Simulation summary

Calculations on Ba2AuS2Cl (C2/m) with evGW0@r2SCAN (remark: doubtful: the cells may differ in a second way, such as a distortion that only some of them made, so their differences needn't come from the stated change) yield a calculated E_gap of 3.9 eV.

With SevenNet-l3i5 (machine-learned potential), we obtain for tetragonal Cd4HgSeTe4 (I-4, No. 82) a single-crystal elastic constant C44 of 17.74 GPa and a polycrystalline Poisson's ratio ν (Hill average) of 0.346.

Calculations on neutral antisite Al on the Ti sublattice in tetragonal Ti2MnPt2PdAl2 (P-4m2, No. 115) (32-site supercell, all Δμ = 0 relative to the elemental phases) with r2SCAN (remark: doubtful: it includes the strain energy of another functional's geometry) yield an E_form of 0.2 eV.

Calculations on an isolated sheet of orthorhombic Mo2S3Se (Pmc2_1, No. 26) (4L) with N12-SX yield a calculated E_gap of 0.8 eV. When Mo2S3Se (alloy, P63/mmc) is measured, the optical gap is 1.79 eV (1 layer, photoluminescence).

Calculations on tetragonal KMgCl3 (P4/mbm, No. 127) with HSE06 yield a calculated maximum bandgap in the neighbourhood of the Fermi energy of 6.003 eV and a calculated gap between the highest occupied and lowest unoccupied levels of 6.003 eV.

Calculations on Ga2Sn4BiAs (I-4) with HSE06 yield an electronic DOS in a window of about ±0.4 eV centered on the Fermi energy of 0.053 states/eV per atom and a ΔH_mix relative to GaSn2Bi (I-42d) and GaSn2As (I-42d) of 12.90 meV/atom.

Calculations on neutral antisite Sb on the In sublattice in tetragonal MnAu7In2Sb2 (I4/mmm, No. 139) (24 atoms/cell) with r2SCAN (remark: not the ground state) yield a mean outward displacement of first-shell atoms from the defect site of 0.014 angstrom and a maximum host-atom displacement of 0.037 angstrom.

With r2SCAN+D3(BJ), we obtain for the neutral Mo vacancy in monoclinic LiLa2MoO6 (P2_1/c, No. 14) (40 atoms/cell) (remark: doubtful) a calculated maximum bandgap in the neighbourhood of the Fermi energy of 1.712 eV.

Calculations on orthorhombic Eu2CoRu3Si4 (C222, No. 21) with PBEsol yield a formation energy of -0.8 eV atom⁻¹.

With PBEsol, we obtain for Mn incorporated on the Pt sublattice in trigonal Y3Pt2AuZn3 (P31m, No. 157) (site fraction 1/6) an electronic DOS in a window of about ±0.4 eV centered on the Fermi energy of 0.686 states/eV per atom, a spin polarization near the Fermi level of -6.57 %, a net spin magnetization integrated over the cell of 2.5 Bohr magnetons and a maximum site-projected spin moment of 3.009 Bohr magnetons.

With r2SCAN, we obtain for triclinic MgCd2HgSeTe3 (P1, No. 1) a theoretical density of 5.678 g/cm³, a mean nearest-neighbour (NN) spacing of 2.734 angstrom, a unit-cell edge length a of 8.723 angstrom, a b lattice parameter of 8.723 angstrom, a lattice constant c of 9.082 angstrom and an average distance between Cd and its 4 nearest neighbours of 2.787 angstrom.

Calculations on tetragonal Ta2Ni3 (P4/nmm, No. 129) with r2SCAN+rVV10 yield a formation energy of -0.3 eV atom⁻¹.

With PBEsol, we obtain for monoclinic Pd4AgO8 (C2/m, No. 12) an electronic DOS in a window of about ±0.4 eV centered on the Fermi energy of 0.498 states/eV per atom, a G_Hill of 16.59 GPa, a VRH-averaged elastic modulus E of 45.81 GPa, a polycrystalline Poisson's ratio ν (Hill average) of 0.381, a speed of sound (longitudinal, polycrystalline) of 3.733 km s⁻¹ and a polycrystalline transverse sound velocity of 1.637 km s⁻¹.

With LDA, we obtain for Ge incorporated on the Al sublattice (site 2 of 5) in monoclinic CoAl7 (P2/m, No. 10) (3.57% Ge-doped) an electronic DOS in a window of about ±0.4 eV centered on the Fermi energy of 0.455 states/eV per atom.

With PBEsol, we obtain for tetragonal Fe2Pt3Ni (P4/mmm, No. 123) a volume of 13 Å³/atom.

Calculations on FeZn2 (I41/amd) with r2SCAN yield a calculated E_gap of 0.0 eV.